DFT results

1. sapphire (aluminium oxide), O vacancy defect neighboring a substitutional C impurity at the Al site, charge +1, atom: O with 1 C at 1.34 Å and 2 Al at 1.96 to 2.24 Å, 1.3 Å from the defect: HSE06 ΔSCF on r2SCAN geometries (remark: such values missed their lab check) core-level O 1s binding-energy shift (relative to the perfect crystal) 1.99 eV
2. CoSi2 (space group Fm-3m), Al on Co's site: RPBE on r2SCAN geometries (remark: not checked against measurements) solution energy (against bulk Al and bulk Co) 2.24 eV
3. α-cristobalite SiO2(101) with 4.9 single silanols per nm², band of the rock of CH3 bonded to C (mixed with the wag of CH2 bonded to C and Si; C-C stretch of CH2 bonded to C and Si; the higher in wavenumber of 2 such; one mode per cell) at the reacting site after the step O-H* + Si(nPr)Cl3 → O-Si(nPr)Cl2* + HCl, 1.6 nm² cell: rev-vdW-DF2 (remark: such values missed their lab check in r2SCAN+rVV10; the product may have lower forms) harmonic wavenumber 1051 cm-1
4. Ru(CH3CH(CH2)CH3)Cl3 adsorbed on Al-terminated RuAl(100): rev-vdW-DF2 (remark: this method missed its lab check) formation energy (against Ru(s), CH4(g), HCl(g) and H2(g)) -1.70 eV
5. gas-phase reaction of W(CO)5 with NH3 giving the oxidative-addition product WH(NH2)(CO)5: r2SCAN-D4//ωB97X-D3(BJ) (remark: the same calculation in ωB97M-V missed its lab check on activation energies) activation enthalpy at 298 K (from separated reactants, singlet path) 76.6 kJ/mol
6. gas-phase dissociative ionization e⁻ + TiCl3(acac) → TiCl2(acac) + Cl⁺ + 2 e⁻, acac: acetylacetonato: r2SCAN-D4//ωB97X-D3(BJ) (remark: not checked against measurements) thermochemical threshold energy at 0 K 16.31 eV
7. Sm-doped tetragonal (P42/nmc) Hf0.5Zr0.5O2 with Sm on 18.8% of cation sites and compensating vacancies on 4.69% of O sites, zero external stress, random alloy modelled by one Hf13Zr13Sm6O61 SQS: HSE06 on r2SCAN+rVV10 geometries (remark: not checked against measurements; the tetragonal cell is distorted, and is tetragonal only on average; nearer to cubic than to tetragonal; 4f levels left out) computed band gap (counting any defect levels) 5.29 eV
8. an isolated pair of neutral Se and I atoms, lowest electronic state found, head-on collision, by centre-of-mass energy: scalar-relativistic MP2 (remark: not checked against measurements) distance of closest approach (at 1 eV) 1.962 Å, distance of closest approach (at 3 eV) 1.877 Å, distance of closest approach (at 10 eV) 1.705 Å, distance of closest approach (at 30 eV) 1.482 Å, distance of closest approach (at 100 eV) 1.188 Å, distance of closest approach (at 300 eV) 0.924 Å
9. an isolated pair of neutral Cu and Lu atoms, lowest electronic state found, head-on collision, by centre-of-mass energy: scalar-relativistic ωB97M-V (remark: not checked against measurements) distance of closest approach (at 1000 eV) 0.644 Å, distance of closest approach (at 3000 eV) 0.4696 Å
10. amorphous indium gallium zinc oxide with an atomic ratio of In:Ga:Zn = 2:1:2, Ga atom (with a share of the trapped electrons; neighbours O at 1.91, 1.96 and 1.99 Å; nearest metal Ga at 2.54 Å; 1.62 Å from the defect) at an O vacancy (charge 0; the missing O was bonded to 1 In and 2 Ga; nearest metals Ga at 1.6 Å, Ga at 1.6 Å, In at 2.7 Å, Ga at 3.2 Å and Zn at 3.3 Å): r²SCAN (remark: a learned potential made the glass) gain of s electrons in the atom's sphere (relative to the same atom without the defect) 0.09
11. Hf(NMe2)4 adsorbed on bare W(110), coverage 0.88 per nm², intact: r2SCAN+rVV10 (remark: at best metastable, as a reacted form is lower in r2SCAN+rVV10) net Bader charge on the adsorbate -0.37 e, work function change on adsorption -1.82 eV
12. bare Cu(111), reaction acetone → C3H5O* + H* (by C-H scission), 0.88 nm² cell: r2SCAN+rVV10 (remark: this method missed its lab check on barriers) activation barrier (from the adsorbed state) 0.90 eV, transition-state energy (relative to the separated reactants) 0.29 eV
13. gas-phase silylation Ti(N(CH3)2)3Cp + SiH4 → Ti(N(CH3)2)2(SiH3)Cp + HN(CH3)2: ωB97M-V//ωB97X-D3(BJ) (remark: not checked against measurements) reaction enthalpy at 298 K 53.4 kJ/mol, Gibbs energy of reaction at 100 °C and 1 bar 42.1 kJ/mol, Gibbs energy of reaction at 200 °C and 1 bar 38.8 kJ/mol, Gibbs energy of reaction at 300 °C and 1 bar 35.5 kJ/mol, Gibbs energy of reaction at 400 °C and 1 bar 32.2 kJ/mol
14. amorphous HfO2 with 6.7 OH per nm², reaction C3H9OSi* + H* → C3H10OSi at a full inhibitor layer of hexamethyldisilazane (bound by SiMe3(NHSiMe3) + H* → SiC3H9* + SiC3H11N; 2.5 per nm²), 1.19 nm² cell: r2SCAN+rVV10 (remark: one patch of a glass that a learned potential made) H-O distance at the transition state (a bond that the reaction forms) 1.11 Å, O-H distance at the transition state (a bond that the reaction breaks) 1.35 Å, O-Hf distance at the transition state (a bond that the reaction breaks) 2.19 Å, lower bound on the transition state's imaginary frequency 369 cm-1, zero-point correction to the activation barrier -0.09 eV
15. the gas-phase reaction AsH2Br → AsH + HBr: ωB97M-V//PBE0-D3(BJ) (remark: not checked against measurements) reaction enthalpy at 298 K 180.1 kJ/mol, Gibbs energy of reaction at 298 K and 1 bar 143 kJ/mol, Gibbs energy of reaction at 500 K and 1 bar 117 kJ/mol, Gibbs energy of reaction at 700 K and 1 bar 91 kJ/mol
16. a 4-atom Rh cluster on bare TiC(100), unreacted with the surface: RPBE (remark: the same calculation in r2SCAN+rVV10 missed its lab check; rests on an intact structure that is metastable against reacting with the surface) energy of the heaped or upright form less the flat-lying form 1.18 eV
17. B-tantalum(V) oxide, substitutional Ca impurity at the Ta site: DD-RSH-CAM (remark: a further charge may be stable) highest stable charge 0.00 e, lowest stable charge -3 e
18. Ru(0001) (clean surface), reaction TaCl5 → TaCl4* + Cl* at a full inhibitor layer of aniline (bound by aniline → C6H6N* + ½ H2; 1.9 per nm²), less one molecule per cell,, lateral cell area: 1.57 nm²: rev-vdW-DF2//r2SCAN+rVV10 (remark: not checked against measurements) transition-state energy (relative to the separated reactants) -3.23 eV, activation barrier (from the adsorbed state) 0.33 eV, shift of the transition-state energy by the inhibitor (inhibited less uninhibited surface, each at its best site) 0.11 eV, reaction energy (from the separated reactants to the adsorbed products) -4.08 eV
19. gaseous TaCl5(py), name: pentachloro(pyridine)tantalum: binary-encounter-Bethe (BEB) theory on Hartree-Fock orbitals with an ωB97M-V threshold (remark: not checked against measurements; Hartree-Fock's electronic state may differ from DFT's) total electron-impact ionization cross section at 12 eV 0.301 Å², total electron-impact ionization cross section at 15 eV 3.17 Å², total electron-impact ionization cross section at 20 eV 9.97 Å², total electron-impact ionization cross section at 30 eV 19.6 Å², total electron-impact ionization cross section at 50 eV 27.9 Å², total electron-impact ionization cross section at 70 eV 29.6 Å²
20. gaseous AsBr2, name: arsenic dibromide: ωB97X-D3(BJ) harmonic wavenumber (mode 1 of 3 in ascending order) 111 cm-1, harmonic wavenumber (mode 2 of 3 in ascending order) 315 cm-1, harmonic wavenumber (mode 3 of 3 in ascending order) 322 cm-1
21. removal of one fluorine atom from an isolated C2F5CN molecule to leave CF2CF2CN, parent molecule: pentafluoropropionitrile: PBE0-D3(BJ)//ωB97X-D3(BJ) (remark: not checked against measurements) bond dissociation energy at 0 K 5.14 eV
22. self-trapped holes (a peroxide at charge +2) in amorphous In-Ga-Zn oxide (In:Ga:Zn = 3:1:2), on atoms within a few Å of an O site at the top of the valence band, originally bonded to Zn at 1.95 Å, Zn at 2.00 Å, In at 2.08 Å, Zn at 2.39 Å: r²SCAN (remark: a learned potential made the glass; not checked against measurements, and a related check on crystals missed; a single hole may be bound too weakly; one site in one model) transition level below conduction band (+2/+1) 0.51 eV, transition level above valence band (+2/+1) 0.47 eV
23. isolated Tc⁰–I⁰ atom pair, collision treated classically, repulsive wall only, lowest state found, as a function of relative translational energy: scalar-relativistic ωB97M-V (remark: not checked against measurements) momentum-transfer cross section (at 100 eV) 5.57 Å², momentum-transfer cross section (at 300 eV) 3.55 Å², momentum-transfer cross section (at 1000 eV) 1.95 Å², momentum-transfer cross section (at 3000 eV) 1.06 Å²
24. the reaction Al(CH3CH(CH2)CH3)(N(CH3)2)* → Al(CH3CH(CH2)CH3)* + N(CH3)2* on Al/Sc-terminated Al3Sc(111): rev-vdW-DF2 (remark: this method puts whole depositions too far uphill) reaction energy (each species adsorbed separately) 0.38 eV
25. amorphous InGaZnO4 with 6.9 OH per nm², reaction O-AlMe2* + H2O → O-AlMe(OH)* + CH4 (co-reactant's ligand exchange; following O-H* + AlMe3 → O-AlMe2* + CH4; the grafted Al is bonded to one O and one OH of the surface), 1.16 nm² cell: rev-vdW-DF2//r2SCAN+rVV10 (remark: not checked against measurements; one patch of a glass that a learned potential made; other bonds change too) reaction energy (from the separated reactants to the separated products) -0.82 eV, reaction energy (from the separated reactants to the adsorbed products, before desorption) -0.95 eV, desorption energy of the gaseous product 0.13 eV
26. gaseous InH2(OH2), name: aquadihydridoindium: ωB97M-V//ωB97X-D3(BJ) In 5p share of the extra electron's orbital in the fragmented anion 48 %, In 5s share of the extra electron's orbital in the fragmented anion 28 %, H 1s share of the extra electron's orbital in the fragmented anion 20 %, root-mean-square radius of the extra electron's orbital in the fragmented anion 2.1 Å
27. bare Rh(111), F atom (in F3S; bonded to S; one of 3 alike) of reacted SF6 (split into F3S (on Rh) and 3 × F (on Rh)), coverage 1.01 per nm²: PBEsol ΔSCF on r2SCAN+rVV10 geometries (remark: its lab check passed, but had no case like this; other products may be lower) core-level F 1s binding energy (from the Fermi level, calibrated to one measured line) 685.81 eV
28. the reactant complex of the gas-phase addition MoO2Br2 + NH3 → MoO(NH2)(OH)Br2, singlet: ωB97M-V//ωB97X-D3(BJ) (remark: not checked against measurements) enthalpy at 298 K relative to the separated reactants -66.0 kJ/mol
29. water-induced Si–Si bond scission in the SiH2(OH)-SiH2SiH3 cluster model of silicon in aqueous solution, direct mechanism in pure water, no adduct, 3 extra explicit H2O: PBE0-D3(BJ)/SMD//B3LYP-D4 (remark: this method missed its lab check; the change with temperature is unreliable) log10 of the Eyring rate per bond in s⁻¹ (80 °C, in pure water) -2.0, log10 of the Eyring rate per bond in s⁻¹ (160 °C, in pure water) -0.7
30. bare Ir(111), surface Ir atom (bonded to 9 Ir, and to Mo of the adsorbate; 0.1 Å above the adsorbate-free surface's top heavy atom) beside reacted MoOCl4 (split into Cl3MoO (on Ir) and Cl (on Ir)), coverage 0.98 per nm²: PBEsol ΔSCF on r2SCAN+rVV10 geometries (remark: its lab check passed, but had no case like this; other products may be lower) core-level Ir 4f7/2 binding energy (from the Fermi level, calibrated to one measured line) 60.67 eV, core-level Ir 4f7/2 binding-energy shift (relative to the substrate's own line) -0.14 eV
31. Ta3AlC2 MAX phase: RPBE lattice constant a 3.1156 Å, lattice constant c 19.3499 Å; vs measured: a = 3.09, c = 19.135 Å (293 K, diffraction)
32. dissociative electron attachment to gas-phase Ti(SiCl3)Cl3 yielding Cl⁻ and Ti(SiCl3)Cl2: r2SCAN-D4//ωB97X-D3(BJ) (remark: not checked against measurements) thermochemical threshold energy at 0 K 0.41 eV